Mn5Fe2Co3 [P4/mmm] by GGA-PBEsol → volume 10.9 Å³ per atom
MgCuGaTe3 [Cm, no. 8], on the lattice of MgCuInTe3 by HSE → mean distance to the nearest neighbour 2.685 Å, mean distance from the Ga site to its 4 nearest neighbours 2.705 Å
Pb3Zn4Te7 [Cm, no. 8] by GGA-PBEsol → formation energy -0.24 eV per atom
CuO [Cmce], +0.5% uniaxial strain along [100] by GGA-PBEsol → volume 10.1 Å³ per atom; vs lab value: unstrained CuO (C2/c): volume = 10.13 Å³/atom (diffraction)
Sn2Hg2Se3Te [R3m, no. 160] by GGA-PBEsol → density 6.822 g/cm³, mean distance to the nearest neighbour 2.774 Å, lattice constant a 4.816 Å, lattice constant c 36.46 Å, mean distance from the Sn site to its 4 nearest neighbours 2.773 Å
Mo3Co2NiSi3 [P3m1], +2% uniaxial strain along [1-100] by HSE → volume 13.9 Å³ per atom
K2NaLaF6 [I4/m, no. 87], -1.5% biaxial strain in the (001) plane by GGA-PBEsol → volume 17.3 Å³ per atom
WMo11 [Immm, no. 71] by rMS-RPBEl → density of states within about 0.4 eV of the Fermi level 0.606 states/eV per atom